Simulation summary

In2GaP3 (space group P3m1, #156)
functional: PBE
atomic volume: 24.6 Å³ per atom

corundum-type gallium(III) oxide
functional: PBE+D3(BJ)
conduction-band effective mass: 0.21 m0
experimental value: Ga2O3 (alpha (corundum, rhombohedral), R-3c): electron mass 0.316 m_e (film, along c, infrared ellipsometry)

IrNi3Si2 (space group P-3m1, #164)
functional: SevenNet-0 (machine-learned potential)
softest optical mode frequency at q = 0 (negative if unstable): 66.68 1/cm

Ti2AlGaO6 (space group R3, #146), under biaxial strain of +3% in the (0001) plane
functional: PBEsol
electronic DOS in a window of about ±0.2 eV centered on the Fermi energy: 0.464 states/eV per atom
spin polarization near EF: 98.42 %
maximum atom-resolved spin moment: 0.873 μB
total energy per atom referenced to zero strain: 18.55 meV per atom
average in-plane normal stress (+ tensile, − compressive): 9.940 GPa

Sn3P4 (space group P63/m, #176)
functional: PET-MAD-S 1.6 (machine-learned potential)
remark: without LO-TO splitting
maximum zone-center phonon frequency (no LO-TO splitting): 381 1/cm

LaFe4P12 (space group Im-3), +0.75% biaxial strain in the (001) plane
functional: PBEsol
atomic volume: 13.8 Å³ per atom
experimental value: unstrained LaFe4P12 (Im-3): volume 14.13 Å³/atom (diffraction)

Ta2PAsS6 (space group Cm, #8)
functional: PBE+D3(BJ)
theoretical band gap: 0.00 eV

BaPbPI (space group Pmm2, #25)
functional: TPSS
atomic volume: 49.1 Å³ per atom

tungsten disulphide, two-dimensional structure, ε_biax = +2.4% in plane
functional: LDA
electron affinity χ: 4.38 eV

CuPb2Sn2 (space group Ccc2, #37)
functional: PET-OMAD-S (machine-learned potential)
atomic volume: 25.1 Å³ per atom

Cu2CoSiS4 (space group I-42m), -0.8% biaxial strain in the (001) plane
functional: PBEsol
electronic DOS in a window of about ±0.4 eV centered on the Fermi energy: 0.421 states/eV per atom
maximum atom-resolved spin moment: 1.856 μB
total energy per atom referenced to zero strain: 1.052 meV per atom

PtAg3CuAl3 (space group P4mm, #99)
functional: LDA
electronic DOS in a window of about ±0.2 eV centered on the Fermi energy: 0.286 states/eV per atom